NaCl-type NaBr by LDA => longitudinal sound speed in the polycrystalline material 3.595 km/s, transverse elastic wave velocity in the polycrystal 2.008 km/s, Debye temperature from elastic constants 229.8 K [measured: longitudinal speed of sound 3.284 km/s (298 K), transverse speed of sound 1.885 km/s (298 K), Debye temperature 225 K (from elastic constants at 4.2 K)]
L12 PdCu3 [Pm-3m] by PET-OMAD-S (machine-learned potential) => longitudinal sound speed in the polycrystalline material 4.866 km/s, transverse elastic wave velocity in the polycrystal 2.348 km/s, Debye temperature from elastic constants 341.2 K [measured: PdCu3 (disordered fcc (A1), Fm-3m): Debye temperature 323 K (calorimetric)]
monoclinic GaAl2AsSb2 [No. 8] by PBEsol => longitudinal sound speed in the polycrystalline material 4.726 km/s, transverse elastic wave velocity in the polycrystal 2.673 km/s, Debye temperature from elastic constants 295.5 K
Ga4AsP3 [P-43m] by PBEsol => longitudinal sound speed in the polycrystalline material 5.751 km/s, transverse elastic wave velocity in the polycrystal 3.359 km/s, Debye temperature from elastic constants 404.0 K